Experiment gives CrF2 (P21/c) an ordered moment of 3.96 μB (for Cr, 4.2 K). CrF2 (P21/c) was studied in PBE0, where its spin magnetic moment μS on the chromium atom equals 3.12 μ_B.
Experimentally, Y3Ga5O12 (Ia-3d) has a refractive index of 1.93 (single crystal, at 633 nm). yttrium gallium garnet (Ia-3d) was studied in DFT-PBEsol (remark: of the electrons alone, at long wavelengths), where its refractive index (RI) equals 2.05 and its birefringence equals 0.000.
In the lab, CuLaO2 (R-3m) shows a = 3.83, c = 17.1 Å (diffraction). Within vdW-DF2, 3R-CuLaO2 is found to have a cell parameter a of 3.924 angstrom and a c-axis lattice parameter of 17.456 angstrom.
As measured, BaTiO3 (Pm-3m) has a volume of 12.86 Å³/atom (diffraction). Within MS2, cubic perovskite barium titanium oxide is found to have a volume of 12.7 Å^3/atom.